Simulation summary

- monoclinic ZrSn$_3$Se$_8$ in P2/m, No. 10, Sn-site In ($\mathrm{In_{Sn}}$) (site 1 of 2), substitution level 1/9: rVV10 substitution energy 0.2 eV
- tetragonal Co$_2$NiAl$_3$ in P4/mmm, No. 123: r²SCAN+rVV10 formation energy from the elements -0.6 eV per atom
- tetragonal cadmium diarsenide (CdAs$_2$) in I4$_1$22, No. 98, As-site Cu ($\mathrm{Cu_{As}}$), substitution level 1/16: mBEEF (remark: doubtful: it includes the strain energy of another functional's geometry) substitution energy 1.7 eV
- Hf2ZrSn2S10 in Cm, sheet, 1 layer: GAM ionization potential (IP) 6.7 eV
- MgGeP2 in I-42d: optB88-vdW calculated largest gap near E$_F$ 1.500 eV, calculated energy gap between occupied and unoccupied states 1.500 eV [experiment: MgGeP2 (sphalerite, F-43m): band gap 2.0 eV]
- orthorhombic CoPd$_5$ in Cmmm, No. 65: r²SCAN v$_L$ (polycrystal) 4.762 km s⁻¹, polycrystalline shear wave velocity 2.287 km s⁻¹, Debye temperature from elastic constants 313.9 K
- tetragonal BaPdGe$_3$ in I4mm, No. 107: GGA-PBEsol average volume per atom 21 Å3/atom
- rhombohedral PtPd$_3$Bi$_8$ in R$\bar{3}$, No. 148, Bi-site Ge ($\mathrm{Ge_{Bi}}$) (next to 1 Bi and 3 Pd), substitution level 1/16: GGA-PBEsol substitution energy 0.3 eV
- cubic V$_6$IrAl in Pm$\bar{3}$, No. 200, neutral vanadium-site vacancy ($\mathrm{v_{V}}$), 32-atom simulation cell, with respect to the elemental phases: rev-vdW-DF2 (remark: doubtful: it includes the strain energy of another functional's geometry) defect formation enthalpy ΔH$_f$ 3.0 eV
- monoclinic TiSbSe$_4$ in C2/m, No. 12, two-dimensional crystal, 2-layer: r²SCAN+D3(BJ) WF 5.7 eV
- tetragonal CsCu$_4$S$_3$ in P4/mmm, No. 123, Cu-site Ni ($\mathrm{Ni_{Cu}}$), substitution level 1/16: r²SCAN a-axis lattice constant 3.934 Å, lattice parameter c 9.729 Å, average distance from the dopant site to its 4 nearest neighbors 2.298 Å, ΔV$_{atom}$/V$_{atom}$ -0.293 %
- tetragonal Zr$_3$Ti$_2$Zn in P4/mmm, No. 123: DFT-LDA density of electronic states g(E) within roughly 0.2 eV on either side of the Fermi level 1.460 states/eV per atom
- DyCuAs2 in P4/nmm, (100) surface, 3.9 Å film: GGA-PBEsol total magnetic moment per atom 1.1 Bohr magnetons per atom
- pyrochlore calcium pyrotantalate, O-site Si ($\mathrm{Si_{O}}$) (next to 4 Ca), substitution level 1/28: HSE a-axis lattice constant 10.56 Å, average distance from the dopant site to its 4 nearest neighbors 2.640 Å, ΔV$_{atom}$/V$_{atom}$ 3.724 %
- monoclinic BaPdMnGa in Cm, No. 8: PBEsol+DMFT max. long-lived d moment (PM state) 3.626 μ_B, maximum instantaneous local moment of a d shell 3.732 μ_B
- hexagonal NbW$_3$S$_6$Se$_2$ in P$\bar{6}$m2, No. 187: rVV10 density of electronic states g(E) within roughly 0.4 eV on either side of the Fermi level 0.237 states/eV per atom
- tetragonal MgCd$_4$O$_5$ in I4/m, No. 87, (001)-oriented surface, 6.9 Å thick film: r²SCAN+D3(BJ) electron affinity (EA) 4.1 eV
- rhombohedral MgHf$_2$C in R$\bar{3}$m, No. 166, C-site B ($\mathrm{B_{C}}$), substitution level 1/13: HSE density of electronic states g(E) within roughly 0.4 eV on either side of the Fermi level 0.341 states/eV per atom
- orthorhombic In$_2$Al$_2$P$_3$As in Cmm2, No. 35, neutral As-site vacancy ($\mathrm{V_{As}}$), 32-atom simulation cell, with respect to the elemental phases: DFT-LDA (remark: doubtful: it includes the strain energy of another functional's geometry) defect formation enthalpy ΔH$_f$ 3.4 eV
- orthorhombic MgSc$_4$In$_3$ in Pmma, No. 51: HSE12s density of electronic states g(E) within roughly 0.4 eV on either side of the Fermi level 0.562 states/eV per atom
- FeB-type TiSi in Pnma, Cd substituting for Si, 1 in 16: HSE03+SOC density of electronic states g(E) within roughly 0.4 eV on either side of the Fermi level 0.375 states/eV per atom
- orthorhombic HfPd$_6$Zn$_5$ in Cmmm, No. 65: HSE density of electronic states g(E) within roughly 0.4 eV on either side of the Fermi level 0.246 states/eV per atom
- trigonal Ba$_3$Fe$_2$InO$_9$ in P$\bar{3}$m1, No. 164, neutral Ba-site vacancy ($\mathrm{V_{Ba}}$) (site 1 of 2), calculated in a cell of 30 atoms: r²SCAN+rVV10 density of electronic states g(E) within roughly 0.4 eV on either side of the Fermi level 0.239 states/eV per atom, degree of spin polarisation around E$_F$ -18.09 %, net spin magnetisation per cell 14.57 μ_B, largest atomic spin magnetic moment 2.977 μ_B
- hexagonal Ni$_2$Mo$_3$O$_8$ in P6$_3$mc, No. 186: TM calculated largest gap near E$_F$ 0.654 eV, calculated energy gap between occupied and unoccupied states 0.654 eV [experiment: band gap 1.7 eV (polar hexagonal A2Mo3O8 (kamiokite type), single crystal, optical transmittance)]
- TaMoN in P4/nmm, Sb substituting for Ta, 1 in 8: DFT-LDA density of electronic states g(E) within roughly 0.4 eV on either side of the Fermi level 0.293 states/eV per atom
- tetragonal MnFeCo$_6$Ga$_4$ in I4/mmm, No. 139: MS2 total magnetic moment per atom 0.8 Bohr magnetons per atom
- Mg3TiCo3Rh in I212121: r²SCAN theoretical density 6.181 g cm⁻³, average nearest-neighbor distance 2.561 Å, a-axis lattice constant 5.973 Å, b lattice parameter 5.977 Å, lattice parameter c 12.05 Å, Rh–neighbour distance averaged over the 14 closest atoms 2.778 Å
- monoclinic HfSn$_3$O$_8$ in Cm, No. 8, Sn-site In ($\mathrm{In_{Sn}}$) (site 1 of 3), substitution level 1/9: GGA-PBEsol substitution energy 2.4 eV
- tetragonal TaNbWMo in P4mm, No. 99: r²SCAN density of electronic states g(E) within roughly 0.2 eV on either side of the Fermi level 0.642 states/eV per atom, mean carrier speed at the Fermi energy 6.966 10⁵ m/s
- tetragonal IrNiCu$_2$ in P4mm, No. 99, (110)-oriented surface, 3.7 Å thick film: DFT-LDA (remark: doubtful) WF 5.0 eV
- PtV2Se6 in C2/m: r²SCAN+D3(BJ) a-axis lattice constant 13.03 Å, b lattice parameter 3.494 Å, lattice parameter c 8.428 Å, theoretical density 6.879 g cm⁻³, average nearest-neighbor distance 2.470 Å, interaxial angle β in the conventional cell 104.1 °
- tetragonal CaRuFeSi$_2$ in I$\bar{4}$m2, No. 119: HSE density of electronic states g(E) within roughly 0.4 eV on either side of the Fermi level 0.331 states/eV per atom